Simulation summary

formula, symmetry, case, functional, remark, highest-frequency Γ mode without LO–TO splitting [1/cm], expt.
CrSnO₂ (chromium tin oxide), P6₃/mmc, -0.75% (112̄0) biaxial strain, DFT (r2SCAN), without LO-TO splitting, 598, -
Cd₃Hg₂Zn₃S₈ (cadmium mercury zinc sulfide), P3m1, P = 4.5 GPa, hybrid DFT (HSE06), without LO-TO splitting, 360, -
MgB2C2, Pnnm, -, r2SCAN+D3(BJ)-ATM, without LO-TO splitting, 1171, -
V2Ru3Zn, P4/mmm, -0.8% uniaxial strain along [001], PET-OMAD-S (machine-learned potential), without LO-TO splitting, 319, -
SrAu₂O₂ (strontium gold oxide), I4₁/amd, -, r2SCAN+D4, without LO-TO splitting, 555, -
FrCs₃Br₄ (francium cesium bromide), Cmmm, -, DFT (r2SCAN), without LO-TO splitting, 84, -
Mg3ZnTe4, P-43m, +4.5% biaxial strain in the (111) plane, r2SCAN+D3(BJ)-ATM, without LO-TO splitting, 265, -
SiGe₇, P4̄m2, -, hybrid DFT (HSE06), without LO-TO splitting, 404, -
CaCu2Zn2B, P4/mmm, -, hybrid DFT (HSE06), without LO-TO splitting, 534, -
FeIn, Pm-3m, -, DFT (PBEsol), without LO-TO splitting, 213, -
double perovskite Ba₂ScSbO₆, -, +1.5% (001) biaxial strain, DFT (PBEsol), without LO-TO splitting, 723, -
MgTi₃C (magnesium titanium carbide), Pm3̄m, -, DFT (PBEsol), without LO-TO splitting, 653, -
BeS (beryllium sulfide), P4₂/mnm, -, DFT (r2SCAN), without LO-TO splitting, 616, -
ZrTe2, C2/m, -, DFT (PBEsol), without LO-TO splitting, 223, -
Al₂B₃N₅, R3m, -2.25% (0001) biaxial strain, DFT (PBEsol), without LO-TO splitting, 1220, -
HgCd3S3Te, R3m, -, Stillinger-Weber (force field), without LO-TO splitting, 370, -
CuHg2GaS4, I-4, -, DFT (PBEsol), without LO-TO splitting, 338, -
Ti2PtPdGa2, P-6m2, at 4 GPa, hybrid DFT (HSE06), without LO-TO splitting, 305, -
SrCdBiF (strontium cadmium bismuth fluoride), P4/nmm, -, PET-OMat-S (machine-learned potential), without LO-TO splitting, 212, -
Zn₂As₂O₇, C2/m, P = 15 GPa, DFT (PBEsol), without LO-TO splitting, 1023, -
Ta2Tl, I4/mmm, -, MACE-MPA-0 (machine-learned potential), without LO-TO splitting, 86, -
PdAgO2, Pmmm, +2% biaxial strain in the (001) plane, MACE-MPA-0 (machine-learned potential), without LO-TO splitting, 455, -
CsBrF₆, R3̄m, +0.75% (112̄0) biaxial strain, HISS+SOC, without LO-TO splitting, 620, "unstrained CsBrF6 (R-3): highest zone-centre phonon 562 cm⁻¹ (powder, Raman)"
intermetallic HfPdZn₄, P4/mmm, -, PET-MAD-S 1.6 (machine-learned potential), without LO-TO splitting, 188, -